{"compound": "W2Mo2S7Se", "space_group": "P3m1", "method": "PET-OMAD-S+D3(BJ) (machine-learned potential)", "mean atomic volume [Å3/atom]": 16.7}
{"compound": "Ge2 S1 Se1", "space_group": "I4_1/amd", "system": "at a pressure of 2 GPa", "method": "r2SCAN meta-GGA", "mean atomic volume [Å3/atom]": 20.3}
{"compound": "stannite Cu2ZnSiTe4", "space_group": "I-42m", "method": "PET-OMat-S (machine-learned potential)", "mean atomic volume [Å3/atom]": 27.3}
{"compound": "Cd1 I6 Pb2", "space_group": "P-31m", "system": "-1.5% biaxial strain parallel to (0001)", "method": "HSE06+D3", "mean atomic volume [Å3/atom]": 41.5}
{"compound": "Cd1 Hg1 Se1 Te3 Zn2", "space_group": "Cm", "method": "r2SCAN+D3(BJ)", "mean atomic volume [Å3/atom]": 29.7}
{"compound": "Au1 La1 S2", "space_group": "P2_1/m", "method": "PET-OMat-S (machine-learned potential)", "mean atomic volume [Å3/atom]": 31.6}
{"compound": "B4 Ga3 P7", "space_group": "I-4m2", "method": "r2SCAN+rVV10", "mean atomic volume [Å3/atom]": 15.0}
{"compound": "Bi1 Cu1 In2 Sn1", "space_group": "P3m1", "method": "r2SCAN meta-GGA", "mean atomic volume [Å3/atom]": 25.7}
{"compound": "Ca1 N1 Ru1", "space_group": "P4_2/mmc", "method": "r2SCAN meta-GGA", "mean atomic volume [Å3/atom]": 15.8}
{"compound": "Mo3 Ta1", "space_group": "P4/mmm", "method": "EAM (force field)", "mean atomic volume [Å3/atom]": 16.1}
{"compound": "Mo2 V5", "space_group": "I4/mmm", "method": "HSE06 hybrid DFT", "mean atomic volume [Å3/atom]": 13.6}
{"compound": "hexagonal cadmium sulfide", "system": "+2% [11-20] uniaxial strain", "method": "PET-OMAD-S (machine-learned potential)", "mean atomic volume [Å3/atom]": 24.9, "measured": "unstrained CdS (P63mc): volume = 25.12 Å³/atom (diffraction)"}